Computed values

LDA gives tetragonal ordered Mg0.25Cd0.25Zn0.5S (P-42m) (+1% biaxial strain in the (001) plane) (remark: without LO-TO splitting) a maximum zone-center phonon frequency (no LO-TO splitting) of 368 cm^-1. PBEsol gives tetragonal Ba3SiO5 (I4/mcm) (remark: without LO-TO splitting) a maximum zone-center phonon frequency (no LO-TO splitting) of 878 cm^-1. AM05 gives orthorhombic SnMgPbTe3 (Imm2) (remark: without LO-TO splitting) a maximum zone-center phonon frequency (no LO-TO splitting) of 190 cm^-1. LDA gives trigonal ZrSc2SrO6 (P-3m1) (remark: without LO-TO splitting) a maximum zone-center phonon frequency (no LO-TO splitting) of 812 cm^-1. PET-OMAD-S (machine-learned potential) gives galena (PbS) (+2% biaxial strain in the (111) plane, other dimensions held) (remark: without LO-TO splitting) a maximum zone-center phonon frequency (no LO-TO splitting) of 45 cm^-1. Measurements on unstrained PbS (Fm-3m) find a highest zone-centre phonon of 65.04 cm⁻¹ (300 K, zone-centre TO phonon). r2SCAN gives chalcopyrite CdSiP2 (-1% biaxial strain in the (100) plane) (remark: without LO-TO splitting) a maximum zone-center phonon frequency (no LO-TO splitting) of 487 cm^-1. PBEsol predicts that rhombohedral ordered Sn0.6Si0.3Ge0.1 (R3m) (at 4.5 GPa) (remark: without LO-TO splitting) has a maximum zone-center phonon frequency (no LO-TO splitting) of 385 cm^-1. r2SCAN gives SnZn4Se5 (Imm2) (+0.5% biaxial strain in the (001) plane) (remark: without LO-TO splitting) a maximum zone-center phonon frequency (no LO-TO splitting) of 222 cm^-1. SevenNet-l3i5+D3(BJ) (machine-learned potential) gives AsPO2F6 (P-1) (remark: without LO-TO splitting) a maximum zone-center phonon frequency (no LO-TO splitting) of 1127 cm^-1. PET-OMat-S (machine-learned potential) gives hexagonal AuHf4N2S (P-6m2) (remark: without LO-TO splitting) a maximum zone-center phonon frequency (no LO-TO splitting) of 517 cm^-1. PBEsol predicts that tetragonal Cu2BeGeS4 (I-42m) (remark: without LO-TO splitting) has a maximum zone-center phonon frequency (no LO-TO splitting) of 559 cm^-1. PBEsol predicts that tetragonal ordered Rb0.5Na0.5MgBi (P4mm) (remark: without LO-TO splitting) has a maximum zone-center phonon frequency (no LO-TO splitting) of 251 cm^-1. PBEsol predicts that orthorhombic Ag2Pt5Pd (Immm) (+1.6% uniaxial strain along [001], other dimensions held) (remark: without LO-TO splitting) has a maximum zone-center phonon frequency (no LO-TO splitting) of 214 cm^-1. r2SCAN gives monoclinic Sn3NiCo2 (C2/m) (on the lattice of Co2NiAl3) (remark: without LO-TO splitting) a maximum zone-center phonon frequency (no LO-TO splitting) of 371 cm^-1. SevenNet-l3i5 (machine-learned potential) gives hexagonal InNb4C2Te (P-6m2) (remark: without LO-TO splitting) a maximum zone-center phonon frequency (no LO-TO splitting) of 524 cm^-1. r2SCAN predicts that Hf2TiPt9 (P-3m1) (-2.25% biaxial strain in the (0001) plane, other dimensions held) (remark: without LO-TO splitting) has a maximum zone-center phonon frequency (no LO-TO splitting) of 214 cm^-1.